DFT results

Y4AgZn [No. 123] was studied in HSE06 hybrid DFT, where its DOS near EF (about ±0.4 eV) equals 0.862 states/eV per atom.
A Se atom occupying an O lattice site in rutile SnO2 (x_Se = 6.25%) was studied in DD-RSH-CAM+SOC, where its calculated largest spacing between adjacent energy levels near the Fermi level equals 2.514 eV and its calculated energy gap between occupied and unoccupied states equals 2.514 eV. Experiment gives undoped SnO2 (rutile, P42/mnm) a band gap of 3.8 eV (powder, UV-vis-NIR diffuse reflectance).
Within r2SCAN meta-GGA, LiPF6 [No. 225] is found to have a calculated lowest direct bandgap of 8.859 eV.
Neutral antisite Ag on the Ba sublattice in Ba2AgAuSb2 [No. 187] (calculated in a cell of 24 atoms) was studied in AM05, where its DOS near EF (about ±0.4 eV) equals 0.200 states/eV per atom.